Relaxed structures from a DFT study of interstitial N in Sb2S3 (Pnma)

They can include metastable forms and reference structures, such as a clean host or a free molecule. Learned potentials proposed many of the starting structures, and made any amorphous part.

A periodic cell (NS36Sb24, charge +2, net moment 1 μB), relaxed in HSE06 with forces of up to 0.12 eV/Å left:
61
Lattice="0 0 -11.2231 0 -11.4668 0 -11.522 0 0" pbc="T T T"
Sb -11.473 -10.332 -11.212
Sb -3.815 -10.272 -11.139
Sb -1.769 -7.036 -10.612
Sb -5.759 -6.9 -10.62
Sb -9.54 -6.879 -10.344
S -5.736 -1.524 -10.168
S -9.623 -1.447 -10.181
S -1.944 -1.502 -10.097
N -3.448 -4.457 -9.977
S -9.545 -9.166 -9.493
S -1.902 -9.179 -9.495
S -5.671 -9.06 -9.519
S -3.809 -5.844 -9.079
Sb -7.673 -2.524 -8.954
Sb -0.001 -2.562 -8.927
S -7.618 -6.253 -8.753
S -11.47 -6.28 -8.747
Sb -3.836 -2.488 -8.736
S -11.474 -0.559 -7.363
S -7.699 -0.543 -7.395
Sb -11.467 -8.258 -7.185
Sb -7.577 -8.251 -7.212
S -3.874 -0.384 -7.241
Sb -3.755 -8.628 -6.641
S -5.793 -3.416 -6.573
S -1.923 -3.387 -6.634
S -9.544 -3.454 -6.489
S -9.52 -7.185 -5.97
S -5.632 -7.142 -5.996
S -1.871 -7.16 -5.941
Sb -9.628 -1.125 -5.734
Sb -5.743 -1.154 -5.641
Sb -1.937 -1.188 -5.557
Sb -3.834 -4.524 -4.881
Sb -7.717 -4.571 -4.83
Sb -11.494 -4.548 -4.821
S -11.493 -10.022 -4.547
S -7.662 -9.981 -4.53
S -3.808 -9.978 -4.476
S -3.831 -2.267 -3.906
S -0.033 -2.311 -3.842
S -7.602 -2.384 -3.686
Sb -9.579 -8.951 -3.323
Sb -1.782 -8.924 -3.162
Sb -5.864 -8.9 -3.111
S -9.631 -5.185 -3.113
S -5.676 -5.229 -3.1
S -1.928 -5.167 -3.105
Sb -5.945 -3.155 -1.806
S -9.571 -10.92 -1.733
S -5.724 -10.943 -1.743
S -1.89 -10.941 -1.728
Sb -9.629 -3.161 -1.585
Sb -1.803 -3.17 -1.629
S -7.659 -8.088 -1.07
S -11.492 -8.08 -1.013
S -3.797 -8.077 -1.014
S -3.684 -4.581 -0.399
S -7.707 -4.236 -0.396
S -11.501 -4.277 -0.326
Sb -7.659 -10.3 -0.001

A periodic cell (NS36Sb24, charge +1), relaxed in HSE06 with forces of up to 0.20 eV/Å left:
61
Lattice="0 0 -11.2231 0 -11.4668 0 -11.522 0 0" pbc="T T T"
Sb -7.663 -10.268 -11.218
Sb -3.909 -10.276 -11.214
Sb -9.544 -6.881 -10.382
Sb -5.756 -6.899 -10.364
Sb -1.974 -6.887 -10.386
S -9.625 -1.503 -10.229
S -5.776 -1.455 -10.184
S -1.923 -1.502 -10.219
S -5.772 -9.196 -9.467
S -9.684 -9.083 -9.3
S -1.825 -9.085 -9.297
Sb -0.011 -2.644 -9.043
Sb -7.694 -2.544 -8.947
Sb -3.852 -2.542 -8.938
S -11.514 -6.13 -8.665
S -7.647 -6.291 -8.626
S -3.867 -6.297 -8.633
S -11.513 -0.697 -7.48
S -7.699 -0.569 -7.406
S -3.829 -0.565 -7.401
Sb -11.517 -8.137 -7.302
Sb -7.694 -8.32 -7.12
Sb -3.803 -8.32 -7.11
S -9.578 -3.521 -6.654
S -1.92 -3.514 -6.66
S -5.756 -3.444 -6.652
S -9.612 -7.24 -5.887
S -5.743 -7.248 -5.862
S -1.895 -7.218 -5.883
Sb -9.602 -1.258 -5.733
Sb -1.939 -1.263 -5.723
S -0.05 -10.137 -5.553
Sb -5.774 -1.225 -5.642
Sb -11.496 -4.572 -4.887
Sb -7.655 -4.568 -4.907
Sb -3.825 -4.572 -4.901
S -7.737 -9.986 -4.462
S -3.833 -9.982 -4.45
N -0.042 -9.504 -4.097
S -11.519 -2.349 -3.901
S -7.667 -2.325 -3.933
S -3.836 -2.319 -3.942
Sb -5.79 -8.87 -3.355
Sb -9.662 -8.807 -3.165
Sb -1.919 -8.777 -3.185
S -9.571 -5.214 -3.164
S -5.737 -5.213 -3.154
S -1.923 -5.211 -3.162
S -9.66 -10.871 -1.757
S -1.891 -10.846 -1.757
S -5.775 -10.866 -1.682
Sb -5.738 -3.267 -1.61
Sb -9.573 -3.239 -1.635
Sb -1.907 -3.237 -1.637
S -11.52 -8 -0.936
S -7.724 -8 -0.892
S -3.81 -7.999 -0.866
S -11.499 -4.312 -0.393
S -7.659 -4.323 -0.352
S -3.814 -4.321 -0.344
Sb -0.025 -10.277 -0.03

A periodic cell (NS36Sb24, net moment 1 μB), relaxed in HSE06 with forces of up to 0.44 eV/Å left:
61
Lattice="0 0 -11.2231 0 -11.4668 0 -11.522 0 0" pbc="T T T"
Sb -9.585 -6.922 -10.475
Sb -5.749 -6.937 -10.476
Sb -1.912 -6.726 -10.312
S -1.94 -1.486 -10.16
S -9.617 -1.421 -10.139
S -5.786 -1.428 -10.136
S -9.678 -9.163 -9.498
S -5.702 -9.173 -9.486
S -1.903 -9.936 -9.448
N -1.874 -8.367 -8.992
Sb -7.698 -2.495 -8.879
Sb -3.874 -2.505 -8.86
Sb -0.002 -2.496 -8.864
S -7.682 -6.281 -8.759
S -11.432 -6.073 -8.687
S -3.912 -6.096 -8.684
Sb -0.087 -8.106 -7.284
S -11.514 -0.532 -7.327
S -7.694 -0.528 -7.342
S -3.859 -0.53 -7.336
Sb -7.676 -8.219 -7.159
Sb -3.761 -8.113 -7.24
S -9.599 -3.409 -6.581
S -5.76 -3.406 -6.594
S -1.918 -3.399 -6.591
S -9.563 -7.155 -5.907
S -5.76 -7.157 -5.914
S -1.916 -7.094 -5.875
Sb -9.602 -1.168 -5.605
Sb -5.769 -1.169 -5.612
Sb -1.927 -1.167 -5.6
Sb -11.505 -4.521 -4.845
Sb -7.676 -4.532 -4.847
Sb -3.829 -4.522 -4.842
S -7.703 -9.935 -4.571
S -3.869 -9.995 -4.533
S -0.021 -9.988 -4.524
S -7.68 -2.284 -3.873
S -3.84 -2.273 -3.877
S -0.006 -2.275 -3.872
Sb -9.636 -8.855 -3.361
Sb -5.774 -8.878 -3.353
Sb -1.942 -8.95 -3.241
S -5.747 -5.158 -3.113
S -1.914 -5.16 -3.115
S -9.592 -5.146 -3.113
S -1.932 -10.979 -1.772
S -9.537 -10.875 -1.827
S -5.841 -10.882 -1.814
Sb -9.572 -3.174 -1.571
Sb -5.749 -3.19 -1.575
Sb -1.902 -3.192 -1.577
S -7.681 -7.989 -0.975
S -0.127 -8.057 -0.863
S -3.707 -8.064 -0.817
S -11.488 -4.253 -0.337
S -7.664 -4.263 -0.321
S -3.829 -4.261 -0.328
Sb -11.479 -10.354 -0.084
Sb -7.687 -10.264 -0.074
Sb -3.884 -10.372 -0.047

A periodic cell (NS36Sb24, charge -1), relaxed in HSE06 with forces of up to 0.19 eV/Å left:
61
Lattice="0 0 -11.2231 0 -11.4668 0 -11.522 0 0" pbc="T T T"
Sb -9.564 -6.978 -10.509
Sb -5.761 -6.967 -10.501
Sb -1.898 -6.978 -10.472
S -9.511 -1.293 -10.216
S -5.838 -1.3 -10.21
S -1.925 -1.566 -10.123
S -9.582 -9.217 -9.517
S -5.756 -9.214 -9.53
S -1.91 -9.211 -9.494
Sb -7.678 -2.399 -9.025
S -11.48 -6.341 -8.775
S -7.658 -6.312 -8.766
S -3.848 -6.328 -8.769
Sb -3.848 -2.63 -8.826
Sb -0.001 -2.615 -8.847
S -1.914 -3.826 -7.417
S -7.673 -0.529 -7.299
Sb -11.48 -8.282 -7.193
Sb -7.644 -8.259 -7.191
Sb -3.813 -8.272 -7.191
S -3.704 -0.722 -7.231
S -0.104 -0.721 -7.235
S -9.623 -3.449 -6.527
S -5.707 -3.445 -6.543
S -9.561 -7.176 -5.966
S -5.724 -7.175 -5.955
S -1.881 -7.214 -5.95
N -1.876 -3.3 -5.819
Sb -9.57 -1.208 -5.6
Sb -5.755 -1.211 -5.607
Sb -1.897 -1.244 -5.347
Sb -7.697 -4.567 -4.782
Sb -3.739 -4.452 -4.754
Sb -0.134 -4.428 -4.796
S -11.515 -9.997 -4.558
S -3.864 -9.996 -4.552
S -7.688 -9.99 -4.535
S -7.666 -2.302 -3.854
S -11.464 -2.259 -3.682
S -3.871 -2.258 -3.689
Sb -1.927 -8.969 -3.294
Sb -9.604 -8.936 -3.27
Sb -5.772 -8.931 -3.268
S -9.571 -5.188 -3.084
S -5.731 -5.174 -3.082
S -1.911 -5.19 -3.007
S -1.909 -10.96 -1.78
S -9.606 -10.943 -1.785
S -5.746 -10.939 -1.783
Sb -9.549 -3.234 -1.529
Sb -5.744 -3.219 -1.517
Sb -1.887 -3.201 -1.461
S -11.512 -8.081 -1.004
S -7.672 -8.073 -1.022
S -3.823 -8.084 -1.011
S -11.468 -4.336 -0.302
S -3.826 -4.316 -0.285
S -7.645 -4.316 -0.245
Sb -7.675 -10.353 -0.012
Sb -11.497 -10.331 -0.037
Sb -3.857 -10.326 -0.035

A periodic cell (NS36Sb24, charge -3), relaxed in HSE06:
61
Lattice="0 0 -11.2231 0 -11.4668 0 -11.522 0 0" pbc="T T T"
Sb -3.734 -10.195 -10.968
Sb -0.046 -10.21 -11.014
Sb -9.574 -7.033 -10.484
Sb -5.801 -7.04 -10.502
S -9.474 -1.357 -10.382
S -5.901 -1.369 -10.37
S -1.957 -1.449 -10.154
Sb -1.917 -6.247 -10.087
N -1.922 -4.321 -9.469
S -9.633 -9.214 -9.4
S -5.731 -9.208 -9.39
S -1.922 -9.247 -9.418
Sb -3.594 -3.169 -9.421
Sb -0.275 -3.137 -9.432
Sb -7.693 -2.514 -9.262
S -7.683 -6.321 -8.72
S -11.388 -6.307 -8.588
S -3.973 -6.304 -8.596
S -7.689 -0.557 -7.42
S -11.506 -0.493 -7.368
S -3.858 -0.485 -7.37
Sb -11.492 -8.328 -7.062
Sb -7.654 -8.263 -7.127
Sb -3.817 -8.328 -7.092
S -9.633 -3.419 -6.504
S -5.712 -3.416 -6.515
S -1.91 -3.334 -6.487
S -9.577 -7.185 -5.893
S -5.736 -7.2 -5.893
S -1.896 -7.178 -5.905
Sb -9.65 -1.083 -5.787
Sb -5.729 -1.08 -5.798
Sb -1.929 -0.981 -5.814
Sb -11.465 -4.471 -4.904
Sb -3.846 -4.471 -4.909
Sb -7.651 -4.516 -4.829
S -7.721 -9.964 -4.553
S -3.857 -9.95 -4.438
S -0.028 -9.934 -4.442
S -7.67 -2.321 -3.803
S -3.808 -2.311 -3.742
S -0.021 -2.308 -3.742
Sb -5.808 -8.972 -3.153
Sb -9.61 -8.941 -3.163
Sb -1.955 -8.929 -3.091
S -9.578 -5.162 -3.12
S -5.757 -5.167 -3.12
S -1.914 -5.198 -3.106
Sb -1.917 -3.078 -1.962
S -5.82 -11.004 -1.768
S -9.582 -10.966 -1.75
Sb -9.494 -3.097 -1.683
Sb -5.851 -3.104 -1.673
S -1.921 -10.912 -1.643
S -11.466 -8.085 -0.961
S -3.907 -8.093 -0.97
S -7.679 -8.085 -0.917
S -11.389 -4.271 -0.464
S -3.963 -4.287 -0.46
S -7.673 -4.29 -0.366
Sb -7.667 -10.547 -0.078

A periodic cell (NS36Sb24, charge -2, net moment 1 μB), relaxed in HSE06:
61
Lattice="0 0 -11.2231 0 -11.4668 0 -11.522 0 0" pbc="T T T"
Sb -3.763 -10.191 -11.005
Sb -0.044 -10.2 -11.038
Sb -9.578 -7.023 -10.459
Sb -5.798 -7.02 -10.471
S -9.51 -1.391 -10.349
S -5.877 -1.406 -10.341
S -1.939 -1.444 -10.153
Sb -1.921 -6.405 -10.107
N -1.906 -4.331 -9.561
S -9.635 -9.206 -9.389
S -5.731 -9.2 -9.391
S -1.927 -9.176 -9.442
Sb -3.626 -3.101 -9.398
Sb -0.199 -3.071 -9.433
Sb -7.692 -2.561 -9.263
S -7.678 -6.316 -8.708
S -11.461 -6.306 -8.566
S -3.912 -6.298 -8.571
S -7.69 -0.567 -7.44
S -11.505 -0.528 -7.411
S -3.87 -0.504 -7.422
Sb -7.656 -8.27 -7.123
Sb -11.507 -8.353 -7.031
Sb -3.812 -8.342 -7.045
S -1.937 -3.39 -6.563
S -9.608 -3.439 -6.501
S -5.724 -3.434 -6.51
S -9.585 -7.18 -5.906
S -5.735 -7.182 -5.896
S -1.897 -7.196 -5.862
Sb -1.935 -1.032 -5.88
Sb -9.647 -1.09 -5.811
Sb -5.741 -1.078 -5.836
Sb -11.453 -4.498 -4.884
Sb -3.854 -4.496 -4.896
Sb -7.645 -4.491 -4.829
S -7.717 -9.97 -4.55
S -3.859 -9.953 -4.445
S -0.028 -9.946 -4.45
S -7.666 -2.303 -3.793
S -3.796 -2.321 -3.755
S -0.035 -2.31 -3.778
Sb -5.806 -8.963 -3.168
Sb -9.611 -8.942 -3.18
Sb -1.954 -8.919 -3.094
S -9.603 -5.159 -3.103
S -5.735 -5.167 -3.093
S -1.906 -5.19 -3.103
Sb -1.918 -3.039 -1.998
S -5.817 -10.976 -1.737
S -9.578 -10.947 -1.728
Sb -9.505 -3.089 -1.68
Sb -5.832 -3.097 -1.673
S -1.921 -10.912 -1.644
S -11.467 -8.064 -0.966
S -3.907 -8.076 -0.979
S -7.682 -8.069 -0.893
S -7.673 -4.276 -0.369
S -3.91 -4.257 -0.412
S -11.409 -4.249 -0.418
Sb -7.674 -10.473 -0.056

A periodic cell (NS36Sb24, charge +1, net moment 2 μB), relaxed in HSE06:
61
Lattice="0 0 -11.2231 0 -11.4668 0 -11.522 0 0" pbc="T T T"
Sb -3.892 -10.293 -11.211
Sb -0.008 -10.276 -11.177
Sb -9.541 -6.876 -10.413
Sb -1.953 -6.873 -10.404
Sb -5.756 -6.882 -10.34
S -9.624 -1.483 -10.226
S -5.783 -1.452 -10.203
S -1.937 -1.486 -10.222
S -5.762 -9.182 -9.506
S -9.601 -9.131 -9.466
S -1.922 -9.131 -9.459
Sb -0.016 -2.598 -9.015
Sb -7.695 -2.533 -8.955
Sb -3.862 -2.531 -8.951
S -7.663 -6.303 -8.66
S -3.846 -6.297 -8.661
S -11.515 -6.167 -8.749
S -0.007 -0.642 -7.463
S -7.695 -0.564 -7.411
S -3.847 -0.56 -7.411
Sb -11.502 -8.198 -7.321
Sb -7.678 -8.329 -7.072
Sb -3.797 -8.32 -7.086
S -9.59 -3.497 -6.664
S -1.924 -3.505 -6.673
S -5.757 -3.437 -6.647
S -9.612 -7.234 -5.923
S -5.739 -7.201 -5.909
S -1.866 -7.239 -5.919
Sb -1.944 -1.258 -5.72
Sb -9.606 -1.245 -5.723
Sb -5.772 -1.206 -5.652
S -0.042 -10.259 -5.205
Sb -11.507 -4.571 -4.911
Sb -7.658 -4.563 -4.91
Sb -3.836 -4.57 -4.913
S -7.752 -9.934 -4.484
S -3.82 -9.945 -4.465
N -0.023 -9.471 -3.854
S -7.681 -2.315 -3.944
S -3.843 -2.319 -3.949
S -0.003 -2.33 -3.946
Sb -5.783 -8.92 -3.303
S -9.581 -5.202 -3.173
S -5.749 -5.2 -3.167
S -1.92 -5.206 -3.174
Sb -9.575 -8.772 -3.005
Sb -1.995 -8.785 -2.987
S -9.623 -10.885 -1.73
S -5.778 -10.908 -1.73
S -1.911 -10.896 -1.716
Sb -9.58 -3.23 -1.637
Sb -5.742 -3.24 -1.632
Sb -1.909 -3.235 -1.638
S -7.694 -8.034 -0.978
S -3.835 -8.042 -0.979
S -0.003 -8.03 -0.969
S -11.503 -4.298 -0.39
S -7.662 -4.302 -0.37
S -3.82 -4.303 -0.366
Sb -7.664 -10.293 0.001

A periodic cell (NS36Sb24, charge +3, net moment 2 μB), relaxed in HSE06 with forces of up to 0.13 eV/Å left:
61
Lattice="0 0 -11.2231 0 -11.4668 0 -11.522 0 0" pbc="T T T"
Sb -11.472 -10.3 -11.205
Sb -7.666 -10.303 -11.205
Sb -3.802 -10.284 -11.145
Sb -5.813 -6.993 -10.633
Sb -1.803 -6.998 -10.635
Sb -9.566 -6.854 -10.327
S -9.595 -1.458 -10.198
S -5.707 -1.527 -10.105
S -1.942 -1.547 -10.115
N -3.812 -4.411 -9.909
S -9.563 -9.154 -9.492
S -5.68 -9.125 -9.497
S -1.918 -9.131 -9.498
S -3.801 -5.784 -8.991
Sb -11.506 -2.565 -8.925
Sb -7.671 -2.565 -8.944
S -7.636 -6.264 -8.753
S -11.485 -6.257 -8.744
Sb -3.828 -2.439 -8.712
S -11.457 -0.559 -7.38
S -7.71 -0.562 -7.39
Sb -7.592 -8.261 -7.213
Sb -11.487 -8.246 -7.204
S -3.825 -0.381 -7.246
S -5.7 -3.394 -6.685
S -1.931 -3.383 -6.673
Sb -3.768 -8.63 -6.646
S -9.575 -3.466 -6.471
S -9.532 -7.192 -5.961
S -5.642 -7.155 -5.995
S -1.897 -7.154 -5.955
Sb -9.587 -1.117 -5.757
Sb -5.736 -1.189 -5.61
Sb -1.92 -1.185 -5.585
Sb -3.813 -4.553 -4.884
Sb -11.46 -4.584 -4.801
Sb -7.709 -4.591 -4.819
S -11.487 -10.005 -4.546
S -7.664 -10.008 -4.545
S -3.819 -10.001 -4.483
S -3.82 -2.28 -3.928
S -7.558 -2.374 -3.762
S -0.072 -2.362 -3.768
Sb -9.576 -8.933 -3.363
Sb -5.84 -8.933 -3.156
Sb -1.783 -8.929 -3.151
S -9.569 -5.18 -3.117
S -5.666 -5.22 -3.104
S -1.95 -5.206 -3.091
Sb -5.877 -3.152 -1.78
S -9.56 -10.872 -1.72
S -5.729 -10.944 -1.731
S -1.88 -10.946 -1.731
Sb -1.734 -3.148 -1.735
Sb -9.559 -3.126 -1.554
S -11.513 -8.052 -1.021
S -3.798 -8.079 -1.009
S -7.623 -8.05 -1.005
S -11.453 -4.25 -0.384
S -7.659 -4.245 -0.383
S -3.792 -4.55 -0.347

A periodic cell (NS36Sb24, charge +5), relaxed in DD-RSH-CAM:
61
Lattice="0 0 -11.2231 0 -11.4668 0 -11.522 0 0" pbc="T T T"
Sb -11.448 -10.267 -11.173
Sb -7.672 -10.272 -11.178
Sb -3.795 -10.332 -11.146
Sb -5.784 -7.052 -10.554
Sb -1.82 -7.062 -10.552
Sb -9.559 -6.808 -10.326
S -9.593 -1.459 -10.277
S -5.645 -1.605 -10.105
S -2.016 -1.643 -10.114
N -3.826 -4.465 -9.664
S -9.557 -9.123 -9.497
S -5.683 -9.183 -9.43
S -1.904 -9.192 -9.426
Sb -7.632 -2.631 -8.998
Sb -0.023 -2.637 -8.986
S -11.467 -6.236 -8.731
S -7.644 -6.247 -8.737
S -3.831 -5.742 -8.695
Sb -3.835 -2.443 -8.625
S -11.429 -0.587 -7.467
S -7.742 -0.584 -7.468
S -3.83 -0.354 -7.352
Sb -7.58 -8.262 -7.219
Sb -11.483 -8.238 -7.203
S -5.591 -3.36 -6.915
S -2.07 -3.341 -6.938
Sb -3.756 -8.661 -6.657
S -9.586 -3.505 -6.412
S -5.606 -7.159 -6.03
S -1.914 -7.15 -5.979
S -9.519 -7.182 -5.93
Sb -9.587 -1.085 -5.833
Sb -5.733 -1.184 -5.707
Sb -1.942 -1.168 -5.711
Sb -7.804 -4.668 -4.796
Sb -3.821 -4.653 -4.775
Sb -11.385 -4.681 -4.743
S -11.487 -9.995 -4.562
S -7.656 -10.002 -4.553
S -3.808 -10.059 -4.498
S -3.822 -2.277 -4.044
S -7.493 -2.389 -3.827
S -0.15 -2.383 -3.83
Sb -9.571 -8.874 -3.426
Sb -5.811 -8.973 -3.158
Sb -1.804 -8.97 -3.165
S -9.57 -5.152 -3.085
S -5.624 -5.248 -3.044
S -1.989 -5.229 -3.028
Sb -5.892 -3.065 -1.92
Sb -1.715 -3.041 -1.902
S -5.725 -10.965 -1.712
S -1.87 -10.962 -1.71
S -9.556 -10.773 -1.705
Sb -9.555 -2.873 -1.392
S -0.051 -7.98 -0.954
S -3.795 -8.083 -0.944
S -7.553 -7.984 -0.95
S -7.657 -4.151 -0.458
S -11.46 -4.138 -0.468
S -3.817 -4.625 -0.042

A periodic cell (NS36Sb24, charge +4, net moment 1 μB), relaxed in DD-RSH-CAM with forces of up to 0.10 eV/Å left:
61
Lattice="0 0 -11.2231 0 -11.4668 0 -11.522 0 0" pbc="T T T"
Sb -11.468 -10.28 -11.205
Sb -7.67 -10.276 -11.181
Sb -3.813 -10.288 -11.132
Sb -5.807 -6.984 -10.635
Sb -1.797 -7.024 -10.619
Sb -9.561 -6.83 -10.294
S -9.608 -1.479 -10.261
S -5.632 -1.649 -10.183
S -1.946 -1.58 -10.11
N -3.642 -4.321 -9.733
S -9.563 -9.141 -9.478
S -5.653 -9.099 -9.473
S -1.907 -9.143 -9.453
S -3.732 -5.697 -8.853
Sb -7.58 -2.639 -8.938
Sb -0.013 -2.638 -8.881
S -7.628 -6.255 -8.727
S -11.468 -6.245 -8.703
Sb -3.835 -2.406 -8.653
S -7.727 -0.598 -7.486
S -11.392 -0.593 -7.415
S -3.917 -0.315 -7.416
Sb -11.486 -8.261 -7.215
Sb -7.571 -8.28 -7.214
S -5.583 -3.363 -6.993
S -2.083 -3.305 -6.97
Sb -3.763 -8.661 -6.639
S -9.518 -3.55 -6.514
S -5.614 -7.17 -5.998
S -9.505 -7.231 -5.933
S -1.903 -7.179 -5.949
Sb -9.593 -1.178 -5.759
Sb -5.725 -1.172 -5.789
Sb -1.882 -1.214 -5.605
Sb -7.93 -4.686 -4.825
Sb -0.015 -4.63 -4.746
S -11.481 -10.042 -4.561
S -7.649 -10.047 -4.556
Sb -3.801 -4.663 -4.649
S -3.825 -10.059 -4.49
S -3.819 -2.279 -4.018
S -0.133 -2.287 -4.027
S -7.538 -2.438 -3.848
Sb -9.567 -8.923 -3.416
Sb -5.817 -8.976 -3.181
Sb -1.79 -8.975 -3.163
S -9.727 -5.14 -3.137
S -5.578 -5.276 -2.975
S -1.93 -5.168 -2.973
Sb -5.949 -3.083 -1.921
S -5.721 -10.951 -1.702
S -1.88 -10.964 -1.71
S -9.539 -10.832 -1.704
Sb -1.839 -3.101 -1.421
Sb -9.638 -2.849 -1.294
S -3.787 -8.064 -0.983
S -7.6 -8.011 -0.977
S -0.003 -8.027 -1.017
S -7.731 -4.186 -0.509
S -11.456 -4.257 -0.33
S -3.692 -4.449 -0.184

A periodic cell (NS36Sb24, charge +3), relaxed in DD-RSH-CAM with forces of up to 0.10 eV/Å left:
61
Lattice="0 0 -11.2231 0 -11.4668 0 -11.522 0 0" pbc="T T T"
Sb -11.514 -10.317 -11.195
Sb -3.857 -10.237 -11.105
Sb -1.802 -7.043 -10.601
Sb -5.761 -6.806 -10.531
Sb -9.563 -6.862 -10.308
S -9.607 -1.515 -10.293
S -5.666 -1.669 -10.201
S -1.944 -1.582 -10.11
N -3.417 -4.375 -9.741
S -9.523 -9.159 -9.483
S -5.676 -8.998 -9.48
S -1.903 -9.168 -9.437
Sb -7.614 -2.624 -8.972
S -3.891 -5.808 -8.942
Sb 0.001 -2.643 -8.923
S -11.44 -6.263 -8.712
S -7.636 -6.228 -8.701
Sb -3.83 -2.506 -8.656
S -7.715 -0.584 -7.502
S -11.395 -0.593 -7.445
S -3.917 -0.375 -7.436
Sb -11.442 -8.256 -7.171
Sb -7.547 -8.255 -7.19
S -5.633 -3.393 -6.917
S -2.045 -3.326 -6.928
Sb -3.732 -8.637 -6.637
S -9.506 -3.53 -6.499
S -5.589 -7.149 -5.991
S -9.497 -7.195 -5.919
S -1.86 -7.166 -5.941
Sb -9.601 -1.154 -5.785
Sb -5.725 -1.17 -5.807
Sb -1.891 -1.205 -5.615
Sb -7.875 -4.615 -4.816
Sb -0.01 -4.6 -4.752
Sb -3.812 -4.613 -4.687
S -11.507 -10.081 -4.579
S -7.665 -9.999 -4.516
S -3.781 -10.045 -4.514
S -0.11 -2.265 -4.015
S -3.814 -2.246 -4.007
S -7.553 -2.393 -3.788
Sb -9.598 -8.965 -3.338
Sb -1.821 -9.008 -3.207
Sb -5.882 -8.922 -3.072
S -9.706 -5.132 -3.128
S -5.572 -5.236 -2.989
S -1.929 -5.145 -3
Sb -5.935 -3.075 -1.844
S -5.697 -10.963 -1.718
S -1.907 -10.961 -1.683
S -9.608 -10.922 -1.72
Sb -1.835 -3.109 -1.425
Sb -9.635 -2.954 -1.413
S -7.651 -8.096 -1.139
S -0.002 -8.051 -0.965
S -3.79 -8.037 -0.972
S -7.723 -4.222 -0.504
S -11.466 -4.287 -0.336
S -3.697 -4.398 -0.172
Sb -7.704 -10.275 -0.024

A periodic cell (NS36Sb24, charge +2, net moment 1 μB), relaxed in DD-RSH-CAM with forces of up to 0.12 eV/Å left:
61
Lattice="0 0 -11.2231 0 -11.4668 0 -11.522 0 0" pbc="T T T"
Sb -11.472 -10.334 -11.211
Sb -7.658 -10.301 -11.222
Sb -3.815 -10.274 -11.139
Sb -1.768 -7.035 -10.613
Sb -5.76 -6.895 -10.624
Sb -9.54 -6.877 -10.348
S -5.739 -1.516 -10.17
S -9.626 -1.446 -10.183
S -1.947 -1.504 -10.101
N -3.445 -4.457 -9.985
S -9.545 -9.168 -9.492
S -1.901 -9.181 -9.494
S -5.67 -9.058 -9.519
S -3.809 -5.831 -9.085
Sb -7.675 -2.526 -8.956
Sb -0.004 -2.568 -8.928
S -7.618 -6.249 -8.754
S -11.47 -6.278 -8.746
Sb -3.84 -2.481 -8.731
S -11.477 -0.56 -7.363
S -7.701 -0.544 -7.393
Sb -11.466 -8.259 -7.183
Sb -7.574 -8.252 -7.212
S -3.875 -0.387 -7.244
Sb -3.753 -8.629 -6.645
S -5.794 -3.42 -6.57
S -1.922 -3.391 -6.633
S -9.545 -3.458 -6.489
S -9.518 -7.181 -5.966
S -5.627 -7.137 -5.999
S -1.871 -7.158 -5.939
Sb -9.63 -1.126 -5.73
Sb -5.75 -1.156 -5.632
Sb -1.932 -1.187 -5.554
Sb -3.833 -4.527 -4.882
Sb -7.715 -4.573 -4.826
Sb -11.492 -4.549 -4.822
S -11.493 -10.024 -4.553
S -7.66 -9.982 -4.537
S -3.81 -9.983 -4.481
S -3.832 -2.266 -3.904
S -0.034 -2.308 -3.842
S -7.603 -2.38 -3.684
Sb -9.578 -8.951 -3.325
Sb -1.784 -8.925 -3.163
Sb -5.861 -8.9 -3.112
S -9.631 -5.184 -3.108
S -5.675 -5.23 -3.097
S -1.929 -5.168 -3.105
Sb -5.938 -3.151 -1.801
S -9.569 -10.924 -1.735
S -5.723 -10.946 -1.744
S -1.891 -10.945 -1.729
Sb -9.629 -3.155 -1.583
Sb -1.809 -3.169 -1.625
S -7.661 -8.086 -1.072
S -11.491 -8.08 -1.018
S -3.797 -8.077 -1.018
S -3.686 -4.588 -0.398
S -7.705 -4.234 -0.39
S -11.501 -4.277 -0.321

A periodic cell (NS36Sb24, charge +1), relaxed in DD-RSH-CAM:
61
Lattice="0 0 -11.2231 0 -11.4668 0 -11.522 0 0" pbc="T T T"
Sb -7.664 -10.268 -11.219
Sb -3.909 -10.277 -11.215
Sb -9.544 -6.878 -10.382
Sb -5.756 -6.899 -10.366
Sb -1.973 -6.884 -10.386
S -9.626 -1.501 -10.232
S -5.777 -1.454 -10.188
S -1.924 -1.499 -10.221
S -5.772 -9.199 -9.466
S -9.683 -9.085 -9.299
S -1.824 -9.087 -9.294
Sb -0.011 -2.645 -9.044
Sb -7.695 -2.547 -8.947
Sb -3.853 -2.545 -8.938
S -11.514 -6.124 -8.665
S -7.646 -6.289 -8.624
S -3.867 -6.295 -8.63
S -11.512 -0.693 -7.479
S -7.699 -0.567 -7.407
S -3.829 -0.563 -7.402
Sb -11.517 -8.139 -7.304
Sb -7.694 -8.323 -7.119
Sb -3.802 -8.324 -7.108
S -9.578 -3.521 -6.654
S -1.92 -3.514 -6.66
S -5.756 -3.445 -6.652
S -9.615 -7.242 -5.883
S -5.742 -7.246 -5.859
S -1.892 -7.218 -5.879
Sb -9.603 -1.254 -5.729
Sb -1.937 -1.258 -5.721
S -0.053 -10.138 -5.55
Sb -5.774 -1.222 -5.641
Sb -11.496 -4.573 -4.889
Sb -7.655 -4.57 -4.908
Sb -3.825 -4.573 -4.903
S -7.739 -9.989 -4.468
S -3.833 -9.985 -4.453
N -0.043 -9.51 -4.093
S -11.519 -2.347 -3.9
S -7.667 -2.323 -3.931
S -3.835 -2.316 -3.941
Sb -5.791 -8.869 -3.357
Sb -9.67 -8.809 -3.172
Sb -1.913 -8.778 -3.191
S -9.572 -5.216 -3.163
S -5.737 -5.213 -3.154
S -1.922 -5.212 -3.16
S -9.66 -10.875 -1.758
S -1.891 -10.85 -1.759
S -5.776 -10.871 -1.685
Sb -5.737 -3.264 -1.61
Sb -9.572 -3.235 -1.635
Sb -1.907 -3.233 -1.636
S -11.52 -7.999 -0.937
S -7.724 -7.997 -0.894
S -3.809 -7.997 -0.867
S -11.498 -4.312 -0.389
S -7.659 -4.324 -0.349
S -3.814 -4.321 -0.34
Sb -0.025 -10.279 -0.029
